C₂La₂Mg (I4/mmm) was studied in DFT-r2SCAN, where its density of states within about 0.2 eV of the Fermi level equals 0.623 states/eV per atom.

Within DFT-r2SCAN, PtCo2CuRuAl5 (Cm) (+1.5% uniaxial strain along [010]) is found to have a longest distance from Al to its first shell of neighbours of 3.078 Å and a mean transverse strain of -0.415 %.

Within DFT-HSE06, Be4Zn2Se5Te (P3m1) (-0.5% biaxial strain in the (0001) plane) is found to have a lattice constant a of 3.797 Å, a lattice constant c of 18.97 Å, a density of 4.832 g/cm³, a mean distance to the nearest neighbour of 2.283 Å, a shortest distance from Te to its first shell of neighbours of 2.373 Å and a longest distance from Te to its first shell of neighbours of 2.625 Å.

Within DFT-r2SCAN, PdNiPtSi2 (Pmc21) is found to have a longest distance from Si to its first shell of neighbours of 2.904 Å.

Ag₅FI₄ (I4/mmm) was studied in DFT-r2SCAN, where its volume equals 27.8 Å³/atom.

AsIn₃PSb (Pm) (-2% (001) biaxial strain) was studied in DFT-PBEsol, where its volume equals 28.4 Å³/atom.

Within rVV10, C₅H₅N₃O (P1̄) (under 2 GPa pressure) (remark: without LO-TO splitting) is found to have a highest zone-center phonon of 3451 cm-1.

Cs3SO4F (I4/mcm) was studied in MVS, where its calculated smallest direct gap equals 6.603 eV.

Within DFT (LDA), Mo2RhAl (P4/mmm) is found to have a mean Fermi velocity of 2.757 10⁵ m/s.

HfMnO₉Pb₃Ti (P3m1) was studied in DFT-HSE06, where its calculated band gap equals 2.79 eV.

C5H4N2O3S2 (P-1) (at 2 GPa) was studied in r²SCAN+D3(BJ), where its hole mass (harmonic mean over directions) equals 1.593 m_e.

Experiment gives LaLuO3 (Pnma) an optical gap of 5.6 eV (at an unstated temperature, on a single crystal). Within DFT-PBEsol, LaLuO₃ (P3m1) (+1.6% (112̄0) biaxial strain) is found to have a calculated band gap of 4.02 eV.

Within DFT-r2SCAN, Ge₄Ru (P3₁21) is found to have a volume of 17.4 Å³/atom.

Within DFT (LDA), CsGe₂H₆K (Pm) is found to have a hole mass (harmonic mean over directions) of 1.206 m_e.

Within DFT-r2SCAN, AlBa₂Zn₇ (P4̄m2) is found to have a density of states within about 0.2 eV of the Fermi level of 0.633 states/eV per atom.

N₃ScSn₂ (P3̄m1) was studied in PET-OMAD-S (machine-learned potential), where its formation energy equals -0.33 eV/atom.

Cd₄PbS₅ (Imm2) was studied in DFT-HSE06, where its calculated smallest direct gap equals 2.596 eV.

Within DFT-HSE06, In₂MoO₆ (I4̄2m) is found to have a density of 6.050 g/cm³, a mean distance to the nearest neighbour of 1.948 Å, a lattice constant a of 3.965 Å, a lattice constant c of 14.72 Å and a mean distance from the In site to its 6 nearest neighbours of 2.192 Å.

B₂Ti₃Zr (P1̄) was studied in DFT-PBEsol, where its density of states within about 0.4 eV of the Fermi level equals 0.770 states/eV per atom.

Within DFT (LDA), Ca₂F₂O (P3̄m1) is found to have an electron effective mass of 0.98 m_e.

Within DFT-r2SCAN, Al₂CuTi₂ (I4mm) ((001)-plane biaxial strain: +2%, cell clamped out of plane) is found to have a density of states within about 0.2 eV of the Fermi level of 0.624 states/eV per atom, an energy relative to the unstrained cell of 9.694 meV/atom and a mean in-plane stress, positive in tension of 5.221 GPa.

Within r²SCAN+D3(BJ), 1T''-NbTe₂ is found to have a density of states within about 0.2 eV of the Fermi level of 0.388 states/eV per atom.

Within PET-MAD-S 1.6 (machine-learned potential), beta-FeSi₂ (-1.5% (100) biaxial strain) is found to have an energy relative to the unstrained cell of 7.058 meV/atom and a mean in-plane stress, positive in tension of -6.864 GPa.

B₂OTi₃ (C2/m) was studied in MACE-MPA-0 (machine-learned potential), where its lowest optical phonon at the zone centre (negative if imaginary) equals 184.2 cm⁻¹.

In experiments on BiS2 (C2/m) at ambient pressure, the optical gap is 1.1 eV (at an unstated temperature, by UV-Vis-NIR spectroscopy). BiS₂ (C2/m) (under 1 GPa pressure) was studied in DFT-HSE06, where its calculated band gap equals 1.76 eV.

Within DFT-r2SCAN, a 2D slab of GaGeScTe₄ is found to have a mean distance to the nearest neighbour of 2.841 Å, a height between the outermost atoms of 10.34 Å, a lattice constant a of 4.105 Å and a mean distance from the Sc site to its 6 nearest neighbours of 2.943 Å.

Within EAM (force field), Ag₅Zr (P4/mmm) is found to have an elastic constant C44 of 51.74 GPa, a Poisson's ratio (Hill average) of 0.381, a longitudinal speed of sound in a polycrystal of 3.729 km/s, a transverse speed of sound in a polycrystal of 1.636 km/s and an elastic Debye temperature of 209.1 K.

Experiment gives Se2Sn (P-3m1) a formation enthalpy of -124.7 kJ/mol (298 K). Se₂Sn (Pa3̄) was studied in rev-vdW-DF2, where its formation energy equals -0.15 eV/atom.

Pd2PTe3 (P-3m1) was studied in DFT-r2SCAN, where its formation energy equals -0.19 eV/atom.

Within DFT-r2SCAN, Ag₄Cs₆KP₄Rb (Cm) (remark: doubtful) is found to have an electron effective mass of 0.36 m_e.

Measurements on C18H8N4O2 (C2/m) at ambient pressure find a volume of 10.04 Å³/atom (296 K, diffraction). Within HSE06+D3, C₁₈H₈N₄O₂ (C2/m) (under 1.5 GPa pressure) is found to have a volume of 9.1 Å³/atom.

Within SevenNet-l3i5 (machine-learned potential), LaZrO2 (R-3m) is found to have a shear modulus (Hill average) of 54.73 GPa, a Young's modulus (Hill average) of 149.8 GPa, an elastic constant C11 of 267.4 GPa, an elastic constant C12 of 168.0 GPa, an elastic constant C13 of 143.2 GPa and an elastic constant C33 of 273.1 GPa.